Calculated properties

DFT-PBE gives the (100) surface of IrNiGe2 [Pmn21] (7.3 Å film) a surface energy σ of 1.54 J/m².

DFT (LDA) gives GaAlSb2 [P-4m2] an elastic stiffness constant C44 of 41.69 GPa, a Hill-averaged Poisson ratio of 0.253, a longitudinal acoustic velocity (polycrystalline average) of 4.480 km/s, a speed of sound (shear waves, polycrystal) of 2.575 km/s and a θD from the mean sound velocity of 280.1 K.

Experiment gives bulk TiO2 (anatase, I41/amd) a smallest direct gap of 3.98 eV (experiment quoted from earlier work). r²SCAN+rVV10 predicts that the (100) face of TiO₂(B) (film thickness 11.7 Å) has a calculated direct band gap of 3.429 eV.

DFT-r2SCAN gives the (001) face of IrGe [Pnma] (film thickness 12.5 Å) a surface energy σ of 1.62 J/m².